DFT results

Within DFT (PBE), MgLi4Si (No. 191) is found to have an average volume per atom of 16.0 Å3/atom.
Within DFT (r2SCAN), TlNaS2 (No. 194) is found to have an average volume per atom of 22.6 Å3/atom.
Within DFT (r2SCAN), AlInMg2S4 (No. 121) is found to have an average volume per atom of 23.3 Å3/atom.
Mn4Sr4O11 (No. 65) was studied in r²SCAN+U, where its average volume per atom equals 12.0 Å3/atom.
Within DFT (r2SCAN), Bi3AuAg2Ba3 (No. 194) is found to have an average volume per atom of 33.3 Å3/atom.
Measurements on Ru3HoB2 (P6/mmm) find a volume of 13.01 Å³/atom (diffraction). Ru3HoB2 (No. 191) was studied in DFT (PBE), where its average volume per atom equals 13.2 Å3/atom.
YPb2AgSe4 (No. 12) was studied in r²SCAN+rVV10, where its average volume per atom equals 26.5 Å3/atom.
TcV4As4 (No. 87) was studied in DFT (r2SCAN), where its average volume per atom equals 15.5 Å3/atom.
Within r²SCAN+rVV10, SrGa3Te4 (R-3m) is found to have an average volume per atom of 33.3 Å3/atom.
NdZrB2S (P3m1) was studied in DFT (PBE), where its average volume per atom equals 15.1 Å3/atom.
BaTeS (Cmcm) was studied in DFT (PBE), where its average volume per atom equals 34.0 Å3/atom.
IrCoFe2 (No. 225) was studied in r²SCAN+rVV10, where its average volume per atom equals 12.6 Å3/atom.
Ti6CuZn2 (I4/mmm) was studied in DFT (PBEsol), where its average volume per atom equals 15.4 Å3/atom.
Within DFT (PBEsol), IrTaGe (No. 216) is found to have an average volume per atom of 17.7 Å3/atom.
Within r²SCAN+rVV10, ZrBrCl (No. 160) is found to have an average volume per atom of 23.1 Å3/atom.
BeSc2GeSi (No. 65) was studied in DFT (r2SCAN), where its average volume per atom equals 16.6 Å3/atom.